HgZnSe2 (space group P3m1) was studied in DFT (LDA) (remark: doubtful: it includes the strain energy of another functional's geometry), where its formation energy from the elements equals -0.36 eV atom⁻¹. trigonal PbSb₂O₆ (space group P3̄1m) was studied in SevenNet-l3i5 (machine-learned potential), where its formation energy from the elements equals -1.43 eV atom⁻¹. Measurements on Cu2Sb (P4/nmm) find a formation enthalpy of -11.7 kJ/mol (298 K). Cu2Sb (space group P4/nmm) was studied in DFT (PBEsol), where its formation energy from the elements equals -0.01 eV atom⁻¹. Within rSCAN, rhombohedral LiSbTiSnO₆ (space group R3) (remark: doubtful: it includes the strain energy of another functional's geometry) is found to have a formation energy from the elements of -2.12 eV atom⁻¹. Within PET-MAD-S 1.6 (machine-learned potential), monoclinic Hf₅ZrGa₂N₂ (space group Cm) is found to have a formation energy from the elements of -1.12 eV atom⁻¹. Within PET-MAD-S 1.6 (machine-learned potential), TiMo2SnS8 (space group C2/m) is found to have a formation energy from the elements of -0.82 eV atom⁻¹. Within DFT (PBEsol), tetragonal Sr₂ZrTiO₆ (space group I4/m) is found to have a formation energy from the elements of -3.30 eV atom⁻¹. Within rSCAN, triclinic CdIn₂SeS₃ (space group P1) (remark: doubtful: it includes the strain energy of another functional's geometry) is found to have a formation energy from the elements of -0.76 eV atom⁻¹. hexagonal Hf₃Sb (space group P6₃/mmc) was studied in DFT (r2SCAN) (remark: doubtful: it includes the strain energy of another functional's geometry), where its formation energy from the elements equals -0.25 eV atom⁻¹. Within DFT (PBE), triclinic Zn₄SnSiGe₂N₈ (space group P1) is found to have a formation energy from the elements of -0.37 eV atom⁻¹. Within rSCAN, cubic W₃Re (space group Pm3̄n) (remark: doubtful: it includes the strain energy of another functional's geometry) is found to have a formation energy from the elements of 0.04 eV atom⁻¹. Within PW91, monoclinic In₃Al₂GaZn₃O₁₂ (space group Cm) (remark: doubtful: it includes the strain energy of another functional's geometry) is found to have a formation energy from the elements of -1.92 eV atom⁻¹. Within rVV10, a two-dimensional crystal of hexagonal BN (space group P6̄m2) (1 layer thick) is found to have a formation energy from the elements of -1.26 eV atom⁻¹. Experiment gives Ti2N (P42/mnm) a formation enthalpy of -397.4 kJ/mol (handbook value quoted as experimental). δ′-Ti₂N (space group I4₁/amd) was studied in BLYP (remark: doubtful: it includes the strain energy of another functional's geometry), where its formation energy from the elements equals -1.25 eV atom⁻¹. monoclinic ordered PdTe₀.₅Se₁.₅ (space group P2₁) was studied in DFT (r2SCAN) (remark: doubtful: it includes the strain energy of another functional's geometry), where its formation energy from the elements equals -0.27 eV atom⁻¹. Within DFT (PBE), rhombohedral Ta₃Nb₃C₄P₂ (space group R32) is found to have a formation energy from the elements of -0.25 eV atom⁻¹.